| formula | symmetry | theory | volume [Å³ per atom] | experiment |
|---|---|---|---|---|
| KTlO | C2/m | r2SCAN | 23.4 | volume 23.41 Å³/atom (diffraction) |
| Sr2CuO2(CO3) | I4/m | r2SCAN | 12.7 | - |
| LaCu$_{2}$O$_{4}$ | I4$_{1}$/a | r2SCAN | 12.0 | - |
| La$_{2}$Ag$_{2}$O$_{2}$TeSe | P4mm | r2SCAN | 21.2 | - |